First-principles data

Experimentally, unstrained HgSe (F-43m) has a volume of 28.07 Å³/atom (diffraction). At the MACE-MPA-0 (machine-learned potential) level, zinc-blende HgSe ((111) in-plane biaxial strain of -2.4%) shows an average volume per atom of 30.2 Å^3/atom.

According to DFT-PBEsol, Sc2ZrO5 in Cmc21 has an electron effective mass m* of 1.60 m_0.

At the DFT-PBEsol level, trigonal K₂W₃O₉ in P3̄m1, No. 164 (-1.5% axial strain along [112̄0] at fixed cross-section) shows an electronic DOS in a window of about ±0.4 eV centered on the Fermi energy of 0.161 states/eV per atom, a strain energy Es of 3.871 meV/atom and an axial stress under uniaxial loading (tensile positive) of -6.195 GPa.

According to MACE-MPA-0 (machine-learned potential), rhombohedral Tl₃SbTe₃ in R3m, No. 160 (remark: doubtful: it relaxed to a cell whose proportions differ from the given one's by over 8%) has a C44 of 4.90 GPa, a Voigt-Reuss-Hill Poisson ratio ν_VRH of 0.340, a longitudinal sound speed in the polycrystalline material of 1.683 km/s, a shear sound speed (polycrystalline) of 0.828 km/s and an elastic Debye temperature θD of 81.96 K.

Experimentally, WAs2 (C2/m) has a = 9.085, b = 3.318, c = 7.69 Å (powder, X-ray diffraction, on the paper's own axes). At the DFT-PBE level, monoclinic WAs₂ in C2/m, No. 12 ((010) in-plane biaxial strain of -2.4%) shows a unit-cell parameter a of 8.947 Å, a lattice constant b of 3.424 Å, a lattice constant c of 7.557 Å, a density of 10.97 g/cm³, an average nearest-neighbor distance of 2.532 Å and a shortest center-to-vertex distance in the As coordination polyhedron of 2.415 Å.

According to EAM (force field), tetrataenite (FeNi) ((001) in-plane biaxial strain of -1%) has a lowest optical phonon frequency at Γ (imaginary shown as negative) of 365.9 cm^-1.

As measured, unstrained HfN (rock salt, Fm-3m) has a bulk modulus of 306 GPa (from single-crystal elastic constants). According to DFT-PBEsol, cubic HfN in Fm3̄m, No. 225 (lattice fixed to that of TiN) has a compression modulus of 637 GPa.

At the r2SCAN+SOC level, Ga2AlInAsSb3 in Cm shows a calculated lowest direct band-gap energy E_dir of 0.158 eV.

At the DFT-r2SCAN level, monoclinic Zr₆TiGeO₁₆ in C2, No. 5 ((001) in-plane biaxial strain of -2.4%) shows a calculated bandgap energy of 4.01 eV.

Experimentally, Si3N4 (P63/m) has a formation enthalpy of -828 kJ/mol (powder, 298.15 K, fluorine combustion calorimetry). At the DFT-r2SCAN level, beta-Si₃N₄ shows an E_form of -1.28 eV atom⁻¹.

Measurements on unstrained TiB (Pnma) find a volume of 10.67 Å³/atom (diffraction). According to DFT (LDA), FeB-type TiB ((001) in-plane biaxial strain of -0.5%) has an average volume per atom of 10.1 Å^3/atom.

According to DFT-r2SCAN, orthorhombic La₂Ag₃Pd₃Al₄ in Amm2, No. 38 has an electronic DOS in a window of about ±0.4 eV centered on the Fermi energy of 0.495 states/eV per atom.